{"formula": "In2AlP2Sb", "sg": "Imm2, orthorhombic", "case": "(100) slab, 8.4 Å film", "xc": "HSE06@PBE", "calculated smallest valence-to-conduction band gap at the same k-point [eV]": 1.701}
{"formula": "SnSb2Te4", "sg": "R-3m, rhombohedral", "case": "two-dimensional structure, 2 layers", "xc": "DFT-HSE06", "calculated smallest valence-to-conduction band gap at the same k-point [eV]": 0.580}
{"formula": "MgCdSSe", "sg": "P3m1, trigonal", "xc": "DFT-PBE", "calculated smallest valence-to-conduction band gap at the same k-point [eV]": 1.727}
{"formula": "Cs2Ga2Br3Cl3", "sg": "Fmm2, orthorhombic", "case": "(110) slab, 7.5 Å film", "xc": "DFT-HSE06", "calculated smallest valence-to-conduction band gap at the same k-point [eV]": 3.659}
{"formula": "PbSnTe2", "sg": "R-3m", "case": "(11-20) surface, 8.9 Å film", "xc": "SCAN", "calculated smallest valence-to-conduction band gap at the same k-point [eV]": 0.753}
{"formula": "BaSrCuO2Br", "sg": "R3m, rhombohedral", "case": "(11-20) slab, 6.1 Å film", "xc": "DFT (LDA)", "calculated smallest valence-to-conduction band gap at the same k-point [eV]": 1.326}
{"formula": "InSb", "case": "film with its surfaces parallel to the (10-10) planes, about 12 Å thick, with As for the outermost Sb", "xc": "rVV10", "calculated smallest valence-to-conduction band gap at the same k-point [eV]": 0.428}
{"formula": "CdZnSSe", "sg": "P3m1", "case": "(11-20) surface, 6.2 Å film", "xc": "PBE0@PBE", "calculated smallest valence-to-conduction band gap at the same k-point [eV]": 3.679, "observed": "Cd0.5Zn0.5S0.5Se0.5 (wurtzite, P63mc): band gap 2.43 eV (film, 300 K, optical transmission)"}
{"formula": "AlAs", "case": "film with its surfaces parallel to the (10-10) planes, about 14 Å thick", "xc": "HSE06@PBE", "calculated smallest valence-to-conduction band gap at the same k-point [eV]": 2.367}
{"formula": "stannite Cu2CdGeSe4", "sg": "I-42m, tetragonal", "case": "(100) slab, 5.7 Å film", "xc": "DFT-PBEsol", "calculated smallest valence-to-conduction band gap at the same k-point [eV]": 0.787, "observed": "bulk Cu2CdGeSe4 (α, stannite type, I-42m): band gap 1.29 eV"}
{"formula": "Ta2O5", "sg": "Cmmm", "case": "(110) surface, 3.7 Å film", "xc": "DFT-PBEsol", "calculated smallest valence-to-conduction band gap at the same k-point [eV]": 2.863, "observed": "bulk Ta2O5 (Amm2): band gap 4.0 eV (powder, diffuse reflectance)"}
{"formula": "LiBiSeTe", "sg": "Pmn21", "case": "(100) surface, 8.9 Å film", "xc": "optB88-vdW", "calculated smallest valence-to-conduction band gap at the same k-point [eV]": 0.605}
{"formula": "Hg2SSe", "sg": "P3m1, trigonal", "case": "(11-20) slab, 8.5 Å film", "xc": "DFT-r2SCAN", "calculated smallest valence-to-conduction band gap at the same k-point [eV]": 1.150}
{"formula": "MgZnO2", "sg": "P4/mmm", "case": "(110) surface, 8.5 Å film", "xc": "HSE06@PBE", "calculated smallest valence-to-conduction band gap at the same k-point [eV]": 4.274, "observed": "MgZnO2 (alloy, P63mc): band gap 4.5 eV (film)"}
{"formula": "In3AlN4", "sg": "P3m1, trigonal", "case": "(11-20) slab, 8.6 Å film", "xc": "DFT-PBEsol", "calculated smallest valence-to-conduction band gap at the same k-point [eV]": 0.624}
{"formula": "Al2NP", "sg": "P-4m2", "case": "(100) surface, 12.4 Å film", "xc": "DFT-PBE", "calculated smallest valence-to-conduction band gap at the same k-point [eV]": 1.254}
{"formula": "B2NP", "sg": "R3m, rhombohedral", "case": "(11-20) slab, 7.2 Å film", "xc": "DFT-HSE06", "calculated smallest valence-to-conduction band gap at the same k-point [eV]": 1.768}
{"formula": "CaMg2Bi2", "sg": "P-3m1, trigonal", "case": "(0001) slab, 15.2 Å film", "xc": "HSE06@PBE", "calculated smallest valence-to-conduction band gap at the same k-point [eV]": 1.240}
{"formula": "InGaSSe", "sg": "R3m, rhombohedral", "case": "two-dimensional structure, 1 layer", "xc": "PBE0", "calculated smallest valence-to-conduction band gap at the same k-point [eV]": 3.576}
{"formula": "Ga2AlP3", "sg": "I-4m2", "xc": "DFT-PBE", "calculated smallest valence-to-conduction band gap at the same k-point [eV]": 1.806}
{"formula": "rock-salt SrTe", "sg": "Fm-3m", "case": "(110) surface, 9.4 Å film", "xc": "HSEsol", "calculated smallest valence-to-conduction band gap at the same k-point [eV]": 2.577, "observed": "bulk SrTe (Fm-3m): smallest direct gap 3.6 eV (optical spectroscopy)"}
{"formula": "CaCuP", "sg": "P63/mmc, hexagonal", "case": "(11-20) slab, 8.0 Å film", "xc": "DFT (LDA)", "calculated smallest valence-to-conduction band gap at the same k-point [eV]": 0.691}
{"formula": "wurtzite MgTe", "xc": "DFT-PBE", "calculated smallest valence-to-conduction band gap at the same k-point [eV]": 2.650, "observed": "band gap 3.49 eV (β, wurtzite, direct)"}
{"formula": "InBr", "sg": "Cmcm, orthorhombic", "xc": "DFT-HSE06", "calculated smallest valence-to-conduction band gap at the same k-point [eV]": 1.526, "observed": "smallest direct gap 2.33 eV (2 K, polarised reflection)"}
{"formula": "InGaPAs", "sg": "Cm, monoclinic", "case": "(010) slab, 8.3 Å film", "xc": "HSE06@PBE", "calculated smallest valence-to-conduction band gap at the same k-point [eV]": 1.749}
{"formula": "4H-SnS2", "sg": "P63mc", "xc": "PBE+D3", "calculated smallest valence-to-conduction band gap at the same k-point [eV]": 1.398, "observed": "SnS2 (P-3m1): smallest direct gap 2.88 eV (optical measurement)"}
{"formula": "Ga4P2AsSb", "sg": "R3m, rhombohedral", "xc": "HSEsol", "calculated smallest valence-to-conduction band gap at the same k-point [eV]": 0.424}
{"formula": "ferroelectric LiNbO3", "case": "(11-20) slab, 5.2 Å film", "xc": "HSE06@PBE", "calculated smallest valence-to-conduction band gap at the same k-point [eV]": 5.467, "observed": "bulk LiNbO3 (R3c): smallest direct gap 4.0 eV (single crystal, 298 K, direct transition)"}
{"formula": "InGaZnO4", "sg": "R3m, rhombohedral", "case": "(11-20) slab, 5.0 Å film", "xc": "vdW-DF2", "calculated smallest valence-to-conduction band gap at the same k-point [eV]": 1.184, "observed": "bulk InGaZnO4 (R-3m): band gap 3.5 eV (single crystal)"}
{"formula": "rock-salt BaSe", "sg": "Fm-3m, cubic", "case": "(110) slab, 9.3 Å film", "xc": "PBEsol+D3", "calculated smallest valence-to-conduction band gap at the same k-point [eV]": 2.043, "observed": "bulk BaSe (NaCl structure, Fm-3m): smallest direct gap 3.66 eV (2 K, at X)"}
{"formula": "GeBi2Se2Te2", "sg": "R3m", "xc": "HSE03", "calculated smallest valence-to-conduction band gap at the same k-point [eV]": 0.481}
{"formula": "BiSbSTe2", "sg": "R3m, rhombohedral", "case": "two-dimensional structure, 1 layer", "xc": "DFT-HSE06", "calculated smallest valence-to-conduction band gap at the same k-point [eV]": 1.302}